DFT results

According to r2SCAN+U, Mn2Fe3Ti3O12 (space group P1) has a calculated smallest direct band-gap energy Eg,dir of 1.10 eV.
According to r2SCAN meta-GGA, LiAgO2 (space group Pmmm) has a density of 5.03 g/cm^3 and an E_coh of 3.34 eV atom⁻¹.
According to a Pourbaix diagram (r2SCAN, with tabulated energies of ions and oxides), Ca2MgNi7B2 (space group R-3m) (pH: 7) has a ΔG_pbx (pH 7, 1.23 V) of 4.10 eV atom⁻¹, a proportion of atoms other than O and H forming aqueous or gaseous species at 1.23 V and pH 7 of 100 % and a volume ratio of oxygen-containing solid products to the parent phase at pH 7 and 1.23 V of 0.0.
According to r2SCAN meta-GGA, Li4MgReO6 (space group C2) has a density of 5.18 g/cm^3, an energy relative to the most stable decomposition products of 23 meV atom⁻¹ and an E_coh of 4.95 eV atom⁻¹.